HSEsol predicts that spinel ZnGa2O4 has a theoretical maximum gap around the Fermi energy of 4.270 eV and a theoretical HOMO-LUMO gap of 4.270 eV.
DFT (PBEsol) gives a neutral N vacancy (site 2 of 4) in InAl3N4 (space group P3m1) (32-atom cell) (remark: doubtful) a theoretical maximum gap around the Fermi energy of 1.093 eV.
HSE06@PBE gives N substituting for O (site 2 of 2) in BaZrO3 (space group Cmmm) (under +0.8% of biaxial strain in the (110) plane, 8.33% N) a theoretical maximum gap around the Fermi energy of 2.131 eV, a theoretical HOMO-LUMO gap of 1.404 eV, a net spin magnetization integrated over the cell of 1 μB and a largest on-site spin moment of 0.243 μB. When undoped BaZrO3 (perovskite, Pm-3m) is measured, the band gap is 5.0 eV (powder, optical spectroscopy).
r2SCAN+D4 gives neutral oxygen in an interstitial position in AlCl3 (space group C2/m) ((001)-oriented, in-plane biaxial strain of -1.5%, supercell size 32 atoms) a theoretical maximum gap around the Fermi energy of 3.805 eV and a theoretical HOMO-LUMO gap of 3.805 eV.
DFT (PBE) predicts that GaP (space group R-3m) has a theoretical maximum gap around the Fermi energy of 0.811 eV and a theoretical HOMO-LUMO gap of 0.811 eV. Measurements on GaP (F-43m) find a band gap of 2.25 eV (p-type).
HSE06 hybrid DFT predicts that Sc9Al9S2N16 (space group Cm) (middle pair) has a theoretical maximum gap around the Fermi energy of 3.058 eV and a theoretical HOMO-LUMO gap of 0.272 eV.
DFT (PBE) gives AgCuS (space group Cmcm) a theoretical maximum gap around the Fermi energy of 0.256 eV and a theoretical HOMO-LUMO gap of 0.256 eV. As measured, AgCuS (room-temperature orthorhombic (beta), Cmc21) has a band gap of 1.25 eV (powder, 300 K, diffuse reflectance).
HSE06@PBE predicts that Au2O3 (space group Fdd2) has a theoretical maximum gap around the Fermi energy of 2.372 eV and a theoretical HOMO-LUMO gap of 2.372 eV.
HSE06@PBE predicts that InGa2AlO6 (space group R3) has a theoretical maximum gap around the Fermi energy of 4.322 eV and a theoretical HOMO-LUMO gap of 4.322 eV.
DFT (PBE) gives a neutral Ge vacancy in alpha-GeTe (space group R3m) (32-atom cell) a theoretical maximum gap around the Fermi energy of 0.609 eV and a theoretical HOMO-LUMO gap of 0.000 eV. Experiment gives undoped GeTe (R3m) an optical gap of 0.5 eV.
DFT (PBEsol) gives a neutral native indium interstitial in ScInNb2O8 (space group P2) (cell size N_atoms = 24) a theoretical maximum gap around the Fermi energy of 2.431 eV and a theoretical HOMO-LUMO gap of 0.027 eV.
DFT (PBEsol) gives a neutral Al-on-In antisite in InBAlAs3 (space group Imm2) (30-atom cell) a theoretical maximum gap around the Fermi energy of 0.314 eV and a theoretical HOMO-LUMO gap of 0.314 eV.
HSE06 hybrid DFT predicts that Zn2SnGeN4 (space group Pc) has a theoretical maximum gap around the Fermi energy of 1.902 eV and a theoretical HOMO-LUMO gap of 1.902 eV.
r2SCANh gives gallium-site mercury (site 1 of 5) in InGa5N6 (space group P3m1) (1 in every 15 substituted) a theoretical maximum gap around the Fermi energy of 1.380 eV and a theoretical HOMO-LUMO gap of 0.000 eV.
HSE06@PBE predicts that a neutral sulfur-site vacancy (site 1 of 3) in ordered ZnS0.5Se0.5 (space group P3m1) (cell size N_atoms = 48) has a theoretical maximum gap around the Fermi energy of 1.828 eV and a theoretical HOMO-LUMO gap of 1.828 eV.
HSE06 hybrid DFT predicts that Al4TeSeS2 (space group P3m1) has a theoretical maximum gap around the Fermi energy of 1.288 eV and a theoretical HOMO-LUMO gap of 1.288 eV.
HSE06@PBE gives CdF2 (space group I4/mmm) ((001) biaxial strain, ε∥ = -1.2%) a theoretical maximum gap around the Fermi energy of 5.197 eV and a theoretical HOMO-LUMO gap of 5.197 eV. Measurements on unstrained CdF2 (Fm-3m) find an optical gap of 8.0 eV (reflection spectroscopy).
HSE06@PBE predicts that neutral magnesium on the germanium site in MgGe2Br6 (space group P-3m1) (cell size N_atoms = 36) has a theoretical maximum gap around the Fermi energy of 3.300 eV and a theoretical HOMO-LUMO gap of 3.300 eV.
DFT (PBEsol) gives fluorine-site sulfur in rhombohedral GaF3 (S doping level: 4.17%) a theoretical maximum gap around the Fermi energy of 1.310 eV and a theoretical HOMO-LUMO gap of 1.306 eV. When undoped GaF3 (R-3c) is measured, the band gap is 9.8 eV.
vdW-DF-cx predicts that ordered GeSe0.5Te0.5 (space group Cm) has a theoretical maximum gap around the Fermi energy of 0.529 eV and a theoretical HOMO-LUMO gap of 0.529 eV.
DFT-LDA predicts that zinc-blende BP (space group F-43m) has a theoretical maximum gap around the Fermi energy of 1.189 eV and a theoretical HOMO-LUMO gap of 1.189 eV. As measured, BP (F-43m) has a band gap of 2.0 eV (298 K).
PBE0@PBE gives NaLiNb2O6 (space group R3) a theoretical maximum gap around the Fermi energy of 5.831 eV and a theoretical HOMO-LUMO gap of 5.831 eV.
HSE06 hybrid DFT predicts that a neutral Se-on-S antisite in WSSe (space group P-3m1) (24-atom cell) has a theoretical maximum gap around the Fermi energy of 1.288 eV and a theoretical HOMO-LUMO gap of 1.288 eV. Experimentally, WSSe (P3m1) has an optical gap of 1.9 eV (film, 1 layer, 0 K, photoluminescence).
HSE06 hybrid DFT predicts that BaAgBi (space group P63/mmc) has a theoretical maximum gap around the Fermi energy of 0.292 eV and a theoretical HOMO-LUMO gap of 0.292 eV.
DFT (PBE) gives LiCl (space group Immm) (under +1.6% of biaxial strain in the (110) plane) a theoretical maximum gap around the Fermi energy of 6.300 eV and a theoretical HOMO-LUMO gap of 6.300 eV. When unstrained LiCl (NaCl structure, Fm-3m) is measured, the band gap is 9.4 eV.
DFT (PBE) predicts that LiSbSn2O6 (space group R3) has a theoretical maximum gap around the Fermi energy of 1.442 eV and a theoretical HOMO-LUMO gap of 1.442 eV.
DFT (PBEsol) predicts that a neutral Fe vacancy in a sheet of FePS3 (30-atom cell) has a theoretical maximum gap around the Fermi energy of 0.368 eV and a theoretical HOMO-LUMO gap of 0.000 eV.
DFT (PBE) gives Hf3ZrO8 (space group Amm2) a theoretical maximum gap around the Fermi energy of 4.398 eV and a theoretical HOMO-LUMO gap of 4.398 eV.
HSE06 hybrid DFT gives ZnSnS3 (space group R3c) a theoretical maximum gap around the Fermi energy of 1.171 eV and a theoretical HOMO-LUMO gap of 1.171 eV.
HSE06@PBE gives bromine-site tellurium in HgBrI (space group P-4m2) (Te doping level: 25%) (remark: doubtful) a theoretical maximum gap around the Fermi energy of 0.698 eV. In the lab, undoped HgBrI (alloy, Cmc21) shows a band gap of 2.7 eV (approximate absorption edge from UV-vis diffuse reflectance).
AM05 predicts that oxygen-site nitrogen (next to 2 Zr) in Pb2ZrTiO6 (space group Pm) (1 in every 18 substituted) has a theoretical maximum gap around the Fermi energy of 1.970 eV and a theoretical HOMO-LUMO gap of 0.015 eV.
AM05 gives a neutral nitrogen-site vacancy (next to 3 Si) in ordered Ge0.5Si2.5N4 (space group I-4) (cell size N_atoms = 28) a theoretical maximum gap around the Fermi energy of 1.468 eV and a theoretical HOMO-LUMO gap of 0.000 eV.